Computed values

At the DFT-PBEsol level, Cs2SnI6 in Fm-3m (uniaxial [001] strain of -2%) shows a volume of 42.6 Å³/atom. In experiments on unstrained Cs2SnI6 (Fm-3m), the volume is 43.67 Å³/atom (293 K, diffraction).
According to DFT-PBE, RuB4 in Pnnm (uniaxial [100] strain of -1.2%) has a longest distance from B to its first shell of neighbours of 2.227 Å and a mean transverse strain of 0.393 %.
According to DFT (LDA), Al7InN4P4 in Cm (+3% biaxial strain in the (010) plane, other dimensions held) has an energy relative to the unstrained cell of 24.27 meV/atom and a mean in-plane stress, positive in tension of 8.168 GPa.
According to DFT-PBEsol, HfSiO4 in I-4m2 has a calculated band gap of 3.99 eV. Experimentally, HfSiO4 (amorphous) has a band gap of 6.0 eV.
At the DFT-HSE06 level, a free-standing 2D crystal of MoSSe shows a calculated band gap of 2.25 eV.
At the PET-OMat-S (machine-learned potential) level, Ni5AuSn2 in Amm2 shows a formation energy of -0.11 eV/atom.
According to DFT-HSE06, tetragonal PbTiO3 in P4mm (uniaxial [001] strain of +3.6%) has a calculated smallest direct gap of 3.844 eV.
At the DFT-PBEsol level, Sc3Y2N5 in R-3m shows a formation energy of -1.96 eV/atom.